Calculated properties

Calculations on Al7Cu2 (space group P-31m, No. 162) with PET-OMat-S (machine-learned potential) yield a volume of 15.1 Å³/atom.

With r2SCAN+D3(BJ)-ATM+SOC, we obtain for ordered InP0.8Sb0.2 (space group Imm2, No. 44) (-3.6% (100) biaxial strain) a volume of 25.9 Å³/atom.

As measured, InAs (F-43m) has a volume of 27.79 Å³/atom (diffraction). Calculations on wurtzite indium arsenide (space group P63mc, No. 186) with r2SCAN+rVV10+SOC yield a volume of 28.1 Å³/atom.

When NiTe (P63/mmc) is measured, the volume is 18.15 Å³/atom (diffraction). Calculations on NiTe (space group Cmcm) with r2SCAN+SOC yield a volume of 19.5 Å³/atom.

Calculations on ordered CdS0.5Se0.5 (space group P3m1, No. 156) with optB86b-vdW yield a volume of 27.2 Å³/atom.

With GFN1-xTB (tight binding), we obtain for B6N5Sb (space group Pmm2, No. 25) a volume of 7.6 Å³/atom.

With PET-OMat-S (machine-learned potential), we obtain for Ag3Sc2 (space group I4/mmm, No. 139) (2.5 GPa) a volume of 19.0 Å³/atom.

Experimentally, unstrained TlAgSe2 (P-31m) has a volume of 28.01 Å³/atom (diffraction). Calculations on chalcopyrite TlAgSe2 (-2.25% (100) biaxial strain) with DFT-r2SCAN yield a volume of 28.9 Å³/atom.